Calculated properties

compound & symmetry & case & method & result & experiment \\
\hline
cubic strontium titanate & - & palladium at the titanium position, on 1 of 8 sublattice sites & DFT (r2SCAN) & theoretical largest gap near E_F 1.336 eV; theoretical occupied-unoccupied gap 1.336 eV & undoped SrTiO3 (Pm-3m): band gap = 3.2 eV (powder, photoelectrochemical photocurrent spectrum) \\
Ga2Al5N7 & C2/m & - & PET-MAD-S 1.6+D3(BJ) (machine-learned potential) & ΔE_f -1.19 eV atom⁻¹ & - \\
MgCu3Zn2 & - & (10-10) film, about 11 Å thick, with Pt for the outermost Cu & vdW-DF2 & work function 4.37 eV & - \\
MgPbS2 & R-3m & (11-20) surface, 3.9-Å-thick slab & N12 & IP 5.13 eV & - \\